Within RS-DDH, orthorhombic BaLaCuS₂Te (Cmcm) is found to have a calculated band gap of 1.9 eV.

Within DSH, rhombohedral KRb₂Ag₃Sb₂ (potassium rubidium silver antimonide) (R3̄m) is found to have a calculated band gap of 2.1 eV.

Within r2SCAN, tetragonal CuAlSnSe₄ (copper aluminum tin selenide) (I4̄) ((001) biaxial strain, ε_∥ = +2%, ε_⊥ = 0) is found to have a calculated band gap of 1.0 eV. Experimentally, unstrained CuAlSnSe4 (tetragonal) has a band gap of 1.9 eV.

monoclinic ZnWO₄ (zinc tungsten oxide) (P2/c) was studied in DD-RSH-CAM, where its calculated band gap equals 5.7 eV.

trigonal intermetallic NbVW (P3̄m1) (under +3.6% shear between [0001] and [11̄00]) was studied in LDA, where its calculated band gap equals 0.0 eV.

Within HSE06, Cu2MnGeS2Te2 (Fmm2) is found to have a calculated band gap of 0.9 eV.

Within r²SCAN+SOC, orthorhombic Sr₂Y₂AgAuSe₆ (Amm2) is found to have a calculated band gap of 1.6 eV.

Within r2SCAN, tetragonal AgCuGa₂Se₄ (silver copper gallium selenide) (I4̄) (at p = 4 GPa) is found to have a calculated band gap of 0.8 eV.

ScCu4In (F-43m) (+1.6% uniaxial strain along [001]) was studied in HSE06, where its calculated band gap equals 0.0 eV.

half-Heusler TiIrAs was studied in DD-r²SCANH, where its calculated band gap equals 1.5 eV.

Within r²SCAN+D3(BJ)-ATM, orthorhombic CdB₂O₄ (Cccm) (uniaxially strained by +0.8% along [100]) is found to have a calculated band gap of 3.8 eV.

trigonal intermetallic Ru₂Al₇ (P3̄1m) was studied in HISS, where its calculated band gap equals 0.0 eV.

Within WC, tetragonal CdPbP₂ (cadmium lead phosphide) (I4̄2d) is found to have a calculated band gap of 0.0 eV.

chalcostibite CuSbS₂ was studied in HSE06, where its calculated band gap equals 1.6 eV. Experimentally, it has a band gap of 1.5 eV (approximate).

Within LDA, AuF (I41/amd) is found to have a calculated band gap of 0.4 eV.

orthorhombic Y₂Fe₄Si₃Ge (Amm2) ((001) in-plane biaxial strain of +2.4%) was studied in HISS+SOC, where its calculated band gap equals 0.0 eV.

orthorhombic Ga₂SeTe₂ (Imm2) (at p = 8 GPa) was studied in HSE06, where its calculated band gap equals 1.3 eV. Measurements on Ga2SeTe2 (defect zincblende, vacancies without long-range order, F-43m) at ambient pressure find a band gap of 1.27 eV (optical transmission and reflectance).

Within MGGAC, ZnWN2 (P63/mmc) (-2.25% biaxial strain in the (10-10) plane) is found to have a calculated band gap of 0.8 eV.

cubic BeAlB (beryllium aluminum boride) (F4̄3m) was studied in HSE06 (remark: doubtful), where its calculated band gap equals 0.2 eV.

Within HSEsol, tetragonal intermetallic CoIrPt₈ (P4/m) is found to have a calculated band gap of 0.0 eV.

Within PBEsol, α-GeTe (R3m) (+0.5% uniaxial strain along [1-100]) is found to have a calculated band gap of 0.4 eV. Experiment gives unstrained GeTe (distorted rock salt, R3m) a band gap of 0.6 eV.

Within optB88-vdW, orthorhombic perovskite SrZrO₃ (Pnma) ((001) in-plane biaxial strain of +1%) is found to have a calculated band gap of 3.7 eV.

Within evGW0@r²SCAN, rhombohedral TlBiS₂ (thallium bismuth sulfide) (R3m) (with the lattice vectors of TlBiSe₂) is found to have a calculated band gap of 1.7 eV. In the lab, unstrained TlBiS2 (R-3m) shows a band gap of 0.4 eV.

Within TASK, wurtzite AlSb (P63mc) is found to have a calculated band gap of 2.1 eV. Experiment gives AlSb (zincblende, F-43m) a band gap of 1.62 eV.

monoclinic NaLiZrSe₃ (sodium lithium zirconium selenide) (C2/m) ((001) biaxial strain, ε_∥ = +1.6%, ε_⊥ = 0) was studied in MS0, where its calculated band gap equals 1.7 eV.

Within HSE06+D3(BJ), monoclinic SiSTe (P2₁/c) is found to have a calculated band gap of 2.5 eV.

Within r²SCAN0+SOC, γ-WO₃ (uniaxially strained by +3% along [010]) (remark: doubtful: the cells may differ in a second way, such as a distortion that only some of them made, so their differences needn't come from the stated change) is found to have a calculated band gap of 3.7 eV. In experiments on unstrained WO3 (P21/c), the band gap is 2.8 eV (approximate).

tetragonal Ba₂CoZnN (barium cobalt zinc nitride) (P4/mmm) was studied in HSE06, where its calculated band gap equals 0.0 eV.

tetragonal Cs₂AuCdI (cesium gold cadmium iodide) (P4/nmm) (at p = 6 GPa) was studied in PBEsol, where its calculated band gap equals 0.0 eV.

trigonal WSiGe (P3₂12) was studied in HSE06, where its calculated band gap equals 0.3 eV.

monoclinic Na₂In₂TeSe₃ (C2) was studied in B1WC, where its calculated band gap equals 2.3 eV.

Within HSE06, orthorhombic ordered Mg₀.₇₅Zn₀.₂₅O (Pmm2) (at p = 4 GPa) is found to have a calculated band gap of 3.7 eV.